Formula  Symmetry  Case  Functional  Remark  Result  observed
C<sub>10</sub>H<sub>8</sub>I<sub>2</sub>N<sub>2</sub>Pt  C2/c  at 0.5 GPa  HSE06+D3  -  a-axis lattice constant 17.31 Å; lattice constant b 9.748 Å; c-axis lattice parameter 7.446 Å; density 3.440 g/cm³; ⟨d<sub>NN</sub>⟩ 1.300 Å; smallest first-neighbour distance of carbon 1.081 Å  -
tin telluride  P6<sub>3</sub>/mmc  on the lattice of PbTe  TASK  -  theoretical energy gap 0.0 eV  unstrained SnTe (phase not stated): band gap 0.3 eV (4.2 K, direct, band order inverted at L)
rhombohedral Al4C3  R-3m  -  DFT (r2SCAN)  -  volume per atom 11 Å^3/atom  volume 11.42 Å³/atom (diffraction)
Sr<sub>2</sub>AlBiO<sub>6</sub>  I4/m  -  hybrid DFT (HSE06)  -  theoretical energy gap 2.4 eV  -
SrSi2-type barium disilicide  -  +2.4% biaxial strain in the (001) plane, other dimensions held  DFT (r2SCAN)  -  total energy per atom referenced to zero strain 11.10 meV/atom; average in-plane stress (σ<sub>xx</sub> + σ<sub>yy</sub>)/2 (tensile > 0) 2.835 GPa  -
Ru<sub>7</sub>Pt  Fmm2  -  DFT (PBEsol)  -  a-axis lattice constant 5.399 Å; lattice constant b 8.553 Å; c-axis lattice parameter 9.357 Å; density 13.88 g/cm³; ⟨d<sub>NN</sub>⟩ 2.633 Å  -
gadolinium cuprate  I4/mmm  -  PBEsol+DMFT  -  long-time d-shell moment in the paramagnet (maximum over sites) 0.203 μ_B; largest instantaneous d-electron local moment 0.783 μ_B; quasiparticle mass renormalization 1.873  -
La2Sn2O7  Fd-3m  -3% uniaxial strain along [001], other dimensions held  revTPSS  -  electron effective mass 0.34 mₑ  -
VCr2InB4  Pmmm  -  DFT (r2SCAN)  -  volume per atom 10 Å^3/atom  -
aluminum  Fm-3m  -  TPSS  -  theoretical energy gap 0.0 eV  band gap 0 eV (a metal, no gap)
Ga2Al8P4Sb5As  C2  +2% biaxial strain in the (001) plane, other dimensions held  hybrid DFT (HSE06)  -  theoretical min. direct gap 1.318 eV; total energy per atom referenced to zero strain 8.930 meV/atom; average in-plane stress (σ<sub>xx</sub> + σ<sub>yy</sub>)/2 (tensile > 0) 2.873 GPa  -
HfMn<sub>2</sub>As<sub>2</sub>  I4/mmm  +0.5% biaxial strain in the (110) plane  PET-OMat-S (machine-learned potential)  -  volume per atom 15 Å^3/atom  -
W5Mn3  I4/mmm  -  DFT (r2SCAN)  doubtful  bulk modulus K 225 GPa  -
WSe<sub>3</sub>O<sub>12</sub>  C2  +2% uniaxial strain along [001]  DFT (r2SCAN)  -  volume per atom 10 Å^3/atom  -
ZrTeSe  P-3m1  on the lattice of PdTeSe  rVV10  -  D(E) averaged from about 0.4 eV below to about 0.4 eV above E<sub>F</sub> 0.378 states/eV per atom; Hill shear modulus 22.91 GPa; E<sub>Hill</sub> 63.05 GPa; elastic stiffness constant C<sub>11</sub> 128.2 GPa; elastic stiffness constant C<sub>12</sub> 70.23 GPa; elastic stiffness constant C<sub>13</sub> 125.0 GPa  -
manganese aluminum boride MAB phase  -  +2.4% biaxial strain in the (100) plane  optPBE-vdW  -  volume per atom 9 Å^3/atom  unstrained Mn2AlB2 (Cmmm): volume 9.35 Å³/atom (diffraction)